Simulation summary

Bi10Ge4O23 (P1) by DFT (r2SCAN) => mass per unit volume 8.01 g/cm^3, formation energy with respect to competing phases 37 meV atom⁻¹, cohesive energy per atom 4.27 eV/atom
Co5Ni7ZnSi12 (Pmm2) by DFT (r2SCAN) => average volume per atom 12 Å3/atom
C49-titanium disilicide by DFT (r2SCAN) => heat of formation -0.5 eV/atom; vs experimental value: TiSi2 (Fddd): formation enthalpy = -170.9 kJ/mol (powder, high-temperature calorimetry)
LaDyAl2O6(211) (Pmn21) by DFT (r2SCAN) => surface formation energy 1.6 J/m²
Bi2HgO4 (P21/c) by r2SCAN+rVV10 => formation energy with respect to competing phases 48 meV atom⁻¹
Ba3Sr9Bi4Br12 (C2), H_i center by r2SCAN, against HSE06's band edges => donor transition level below the conduction band minimum 1.18 eV, deepest defect energy level (above the VBM or below the CBM, whichever is closer) 0.72 eV, acceptor transition level relative to the valence band maximum 0.72 eV, formation energy of H_i⁺ at the VBM 0.67 eV
PbThO4(010) (Pca21) by HSE06, as a correction to r2SCAN+rVV10 (remark: from the mean of two faces 2.5 eV apart; a learned potential puts a cut that couldn't be used 0.11 J/m² lower) => ionisation potential at the HSE06 level 7.00 eV, HSE06 electron affinity of the most stable surface 4.76 eV
Ti4N5(131) (P-1) by DFT (r2SCAN) => work function Φ 3.8 eV
Nb4SiSeS3(100) (I4/mcm) by DFT (r2SCAN) => surface formation energy 0.0 J/m²
CoSiN2 (Pna21) by r2SCAN+rVV10 => bulk modulus B 217 GPa
ZnAl2SiN4 (Pc), V_N center by the study of a defect in DD-RSH-CAM (with r2SCAN's lattice and size correction) => anion vacancy donor level below the conduction band minimum (DD-RSH-CAM) 1.66 eV, defect acceptor ionization energy E_A − E_V from DD-RSH-CAM 4.65 eV, deepest defect level from the nearest band edge (DD-RSH-CAM) 1.66 eV
Pd5HgP (P4/mmm) by DFT (r2SCAN) => heat of formation -0.4 eV/atom
nickel monoboride (NiB) (I41/amd) by DFT (r2SCAN) => computed E_g 0.0 eV; vs experimental value: NiB (Cmcm): band gap = 0 eV (metallic, no gap)
Ag2Pd2O7 (Pmmm) by DFT (r2SCAN) => average volume per atom 14 Å3/atom
Ca4CdO5 (I4/m), Na_Ca center by r2SCAN, against HSE06's band edges => dopant acceptor ionisation energy from the valence-band edge 0.68 eV, deepest defect energy level (above the VBM or below the CBM, whichever is closer) 0.68 eV
Pb2ZnSeF4 (Pmn21) by DFT (r2SCAN) => bulk modulus B 57 GPa
InTi4N5 (R-3m) by DFT (r2SCAN) => mass per unit volume 6.18 g/cm^3, formation energy with respect to competing phases 153 meV atom⁻¹, cohesive energy per atom 5.95 eV/atom, DOS at the Fermi level 0.36 per eV per atom
MgZnTa4O12 (Cmmm) by hybrid DFT (HSE06) => average volume per atom 11 Å3/atom
Ce3Pd2O8 (I4/mmm) by DFT (r2SCAN) => bulk modulus B 171 GPa
CdGe11Te12 (P3m1) by r2SCAN+D4 => mass per unit volume 6.02 g/cm^3, formation energy with respect to competing phases 35 meV atom⁻¹
Sc12Ti12Ta8C31 (Pm-3m) by DFT (r2SCAN) => mass per unit volume 6.83 g/cm^3, formation energy with respect to competing phases 38 meV atom⁻¹, cohesive energy per atom 7.24 eV/atom, DOS at the Fermi level 0.14 per eV per atom
Ba7Sr6Hg(O2)14 (P-1) by DFT (r2SCAN) => optical dielectric constant calculated with r2SCAN 3.43
Zr4Si5Se3 (P4mm) by DFT (PBEsol) => mass per unit volume 5.79 g/cm^3, formation energy with respect to competing phases 96 meV atom⁻¹, DOS at the Fermi level 0.30 per eV per atom
tin(IV) sulfide (SnS2) (Pnma) by r2SCAN+rVV10 => heat of formation -0.5 eV/atom; vs experimental value: SnS2 (P-3m1): formation enthalpy = -153.6 kJ/mol (298 K)